Simulation summary

NaNiCr(PO4)2 (Cm) | r2SCAN+U | calculated smallest valence-to-conduction band separation at the same k-point: 3.07 eV
CuB6AsSe (#53) | HSE | calculated smallest valence-to-conduction band separation at the same k-point: 1.24 eV
Ba2ZrPoO6 (Fm-3m) | HSE | calculated smallest valence-to-conduction band separation at the same k-point: 3.99 eV | calculated energy gap including spin-orbit interaction: 2.88 eV
Cu6As4S9 (#4) | HSE | calculated smallest valence-to-conduction band separation at the same k-point: 1.02 eV
Zn2HfMo4N8 (#10) | HSE | calculated smallest valence-to-conduction band separation at the same k-point: 1.25 eV
InPa3N6 (#206) | r2SCANh | calculated smallest valence-to-conduction band separation at the same k-point: 1.84 eV | calculated energy gap including spin-orbit interaction: 1.22 eV | calculated density: 9.58 g/cm³ | formation energy with respect to competing phases: 110 meV atom⁻¹
NaBi2Sb3O11 (#201) | HSE | calculated smallest valence-to-conduction band separation at the same k-point: 4.30 eV | calculated energy gap including spin-orbit interaction: 4.14 eV
Ni4SiO7 (P63) | r2SCAN+U | calculated smallest valence-to-conduction band separation at the same k-point: 1.42 eV
LiCuTe (#166) | HSE | calculated smallest valence-to-conduction band separation at the same k-point: 2.33 eV
Sm2Zr3O9 (#2) | HSE (remark: 4f levels left out) | calculated smallest valence-to-conduction band separation at the same k-point: 5.36 eV | calculated energy gap including spin-orbit interaction: 5.25 eV
InAlO3 (P63/mmc) | HSE | calculated smallest valence-to-conduction band separation at the same k-point: 4.44 eV | calculated energy gap including spin-orbit interaction: 4.11 eV | calculated density: 5.83 g/cm³ | formation energy with respect to competing phases: 36 meV atom⁻¹
K2GeO3 (#36) | r2SCAN0 | calculated smallest valence-to-conduction band separation at the same k-point: 6.18 eV | calculated density: 3.09 g/cm³; vs measured: K2GeO3 (phase not stated): density = 3.4 g/cm³ (294.65 K)
Ca3Lu2Ta2Mo3O20 (#15) | HSE | calculated smallest valence-to-conduction band separation at the same k-point: 4.80 eV | calculated density: 6.33 g/cm³ | formation energy with respect to competing phases: 14 meV atom⁻¹
HfTiO4 (#2) | r²SCAN | calculated smallest valence-to-conduction band separation at the same k-point: 3.74 eV
CsZnInAs2 (#12) | HSE06+D3 | calculated smallest valence-to-conduction band separation at the same k-point: 1.04 eV | calculated density: 5.75 g/cm³ | formation energy with respect to competing phases: -29 meV atom⁻¹
Al4As2S3 (#29) | HSE | calculated smallest valence-to-conduction band separation at the same k-point: 3.31 eV
Pb2SnGeTe4 (Cm) | HSE | calculated smallest valence-to-conduction band separation at the same k-point: 1.01 eV | calculated density: 7.13 g/cm³
Al2GeTe (#122) | r²SCAN | calculated smallest valence-to-conduction band separation at the same k-point: 1.36 eV
NaMg2Br5 (Cmcm) | HSE | calculated smallest valence-to-conduction band separation at the same k-point: 4.60 eV | calculated energy gap including spin-orbit interaction: 4.54 eV | calculated density: 3.26 g/cm³ | formation energy with respect to competing phases: 81 meV atom⁻¹
alpha-GeTe | r2SCAN+rVV10 | calculated smallest valence-to-conduction band separation at the same k-point: 0.72 eV
GaAl4N5 (Imm2) | HSE | calculated smallest valence-to-conduction band separation at the same k-point: 4.39 eV | calculated energy gap including spin-orbit interaction: 4.36 eV
CdZnGe2O6 (#146) | HSE | calculated smallest valence-to-conduction band separation at the same k-point: 3.21 eV | calculated density: 7.01 g/cm³ | formation energy with respect to competing phases: 138 meV atom⁻¹
MgSb2O4 (#135) | HSE | calculated smallest valence-to-conduction band separation at the same k-point: 3.42 eV
Cs2CuVTe3S (Pca21) | HSE | calculated smallest valence-to-conduction band separation at the same k-point: 1.60 eV | calculated energy gap including spin-orbit interaction: 1.56 eV
Bi2Ti4O11 (#15) | HSE | calculated smallest valence-to-conduction band separation at the same k-point: 3.95 eV
NbRuP (#216) | HSE | calculated smallest valence-to-conduction band separation at the same k-point: 2.45 eV | calculated density: 7.72 g/cm³ | formation energy with respect to competing phases: 262 meV atom⁻¹
Mg3Al4C4S (P63/mmc) | HSE | calculated smallest valence-to-conduction band separation at the same k-point: 2.61 eV
ZnBe4Se5 (R3m) | HSE | calculated smallest valence-to-conduction band separation at the same k-point: 4.06 eV
W2SiTeSe5 (#3) | HSE | calculated smallest valence-to-conduction band separation at the same k-point: 1.88 eV | calculated energy gap including spin-orbit interaction: 1.52 eV
ZnPt2S3 (#119) | HSE | calculated smallest valence-to-conduction band separation at the same k-point: 2.45 eV | calculated energy gap including spin-orbit interaction: 1.94 eV | calculated density: 8.00 g/cm³ | formation energy with respect to competing phases: 61 meV atom⁻¹
cooperite (PtS) | r²SCAN | calculated smallest valence-to-conduction band separation at the same k-point: 0.62 eV; vs measured: band gap = 0.64 eV (thermal gap)
NaNbO3 (#167) | r2SCANh | calculated smallest valence-to-conduction band separation at the same k-point: 5.40 eV | calculated energy gap including spin-orbit interaction: 5.39 eV | calculated density: 4.21 g/cm³ | formation energy with respect to competing phases: 15 meV atom⁻¹; vs measured: NaNbO3 (Pbcm): smallest direct gap = 4.45 eV (295 K, spectroscopic ellipsometry), optical gap = 3.5 eV (at an unstated temperature, by electron energy-loss spectroscopy, on a polycrystal); NaNbO3 (natroniobite): density = 4.4 g/cm³ (natural mineral)